Computed values

Within EV93, the (100) facet of zirconium disulfide (ZrS₂) (P2₁/m, no. 11) (9.6 Å thick film) is found to have a valence band maximum below the vacuum level of 5.70 eV. In experiments on ZrS2 (P-3m1), the ionisation energy is 6.9 eV (single crystal, (001) face, photoemission threshold).
Within PBEsol+DMFT, GdMnGe₂O₇ (Cmme, no. 67) is found to have a maximum PM-phase persistent d-shell moment of 3.921 μB and a maximum instantaneous local moment of a d shell of 3.996 μB.
Mg₅ZnGa₆ (001) (Immm, no. 71) (6.3 Å thick film) was studied in DFT (PBEsol), where its surface formation energy equals 0.78 J/m2.
The (110) surface of ScFeAl2 (P4/mmm) (6.2 Å film) was studied in r²SCAN+rVV10, where its workfunction equals 3.94 eV.
Within DFT (PBEsol), Cu₂Ga₂S₃Te (C2, no. 5) is found to have a calculated largest gap near EF of 0.555 eV and a calculated electronic gap between occupied and empty levels of 0.555 eV.
Within PET-OMat-S (machine-learned potential), Mn₃ReO₆ (P2₁/c, no. 14) (remark: not the ground state) is found to have a volume of 11.5 Å³ per atom.
ScVO₃ (R3c, no. 161) was studied in PBEsol+DMFT, where its maximum PM-phase persistent d-shell moment equals 1.919 μB and its maximum instantaneous local moment of a d shell equals 2.137 μB.
CaMgBi2 (P4/nmm) was studied in SevenNet-0 (machine-learned potential), where its volume equals 30.1 Å³ per atom.